Simulation summary

Compound & Symmetry & System & Theory & Remark & top zone-centre optical mode [cm^-1] & experiment \\
\hline
ordered ZnSe0.5Te0.5 & P3m1, No. 156 & - & Stillinger-Weber (force field) & without LO-TO splitting & 314 & - \\
PdLi2O2 & Immm, No. 71 & +1% biaxial strain in the (100) plane & PBE & without LO-TO splitting & 565 & - \\
NiSi3P4 & I-42m, No. 121 & at 4 GPa & r2SCAN & without LO-TO splitting & 527 & - \\
wurtzite AlAs & - & -3.6% uniaxial strain along [11-20] & RPBE & without LO-TO splitting & 353 & unstrained AlAs (zinc blende, F-43m): highest zone-centre phonon 363 cm⁻¹ (Raman) \\